First-principles data

r2SCAN predicts that Ni₃AgAl₆ (#164) has a formation energy per atom of -0.5 eV/atom. r2SCAN+D3(BJ) gives bismuth tellurochloride (#186) (remark: doubtful: it includes the strain energy of another functional's geometry) a formation energy per atom of -0.7 eV/atom. Experiment gives it a formation enthalpy of -165 kJ/mol (give or take 0.023, at 298 K, from vapour pressures). PET-OMAD-S+D3(BJ) (machine-learned potential) predicts that a sheet of Bi3SbTe6 (Cm) (1 layer) has a cleavage energy of 0.7 J/m^2. vdW-DF2 predicts that In₉Al₂GaSe₁₂ (#157) (remark: doubtful: it includes the strain energy of another functional's geometry) has an excess enthalpy over a mechanical mixture of P3m1 In₃GaSe₄ and P3m1 In₃AlSe₄ of -3.339 meV/atom.